Calculated properties

Compound & Space group & System & Functional & Remark & Result & observed \\
\hline
InLaRb2Te4 & P2/m, #10 & - & SevenNet-0 (machine-learned potential) & - & ΔE_f -1.08 eV/atom & - \\
Al4As3Sb & R3m & +2% uniaxial strain along [0001] & HSE06 & - & calculated bandgap 1.16 eV & - \\
LuSiO & R-3m, #166 & - & r2SCANh & - & calculated bandgap 1.34 eV & - \\
CBr4 & I-42m, #121 & P = 1 GPa & r2SCAN+D3(BJ) & - & average volume per atom 27.2 Å3/atom & CBr4 (C2/c) at ambient pressure: volume 31.88 Å³/atom (diffraction) \\
C10H10Cl2HgN6O2 & P-1, #2 & P = 1.5 GPa & DD-RSH-CAM & - & calculated bandgap 5.33 eV & - \\
Ta4ReWMnV & Pmm2 & - & PET-OMat-S (machine-learned potential) & - & bulk modulus B 229 GPa & - \\
Sc2Se2Te & Immm, #71 & (001) in-plane biaxial strain of +1% & SCAN+rVV10 & doubtful & CBM effective mass 0.56 m_0 & - \\
InAl3La4 & C2/m, #12 & - & rev-vdW-DF2 & - & ΔE_f -0.44 eV/atom & - \\
Cu2MnSiS3Se & Cm & at 7.5 GPa & optPBE-vdW & - & largest on-site spin moment 4.072 Bohr magnetons & - \\
Ge2HgS2Te & P-3m1, #164 & - & MACE-MPA-0 (machine-learned potential) & without LO-TO splitting & top zone-centre optical mode 177 1/cm & - \\
Fe17La2 & R-3m, #166 & - & MACE-MPA-0 (machine-learned potential) & - & elastic constant C44 52.03 GPa; VRH Poisson's ratio 0.309; aggregate compressional wave velocity V_P 4.942 km s⁻¹; polycrystalline shear wave velocity 2.598 km s⁻¹; Θ_D (elastic) 356.6 K & - \\
Ga6InAs7 & R3m, #160 & (0001) in-plane biaxial strain of -1.6% & GW (G₀W₀@r2SCAN) & - & calculated bandgap 1.18 eV & - \\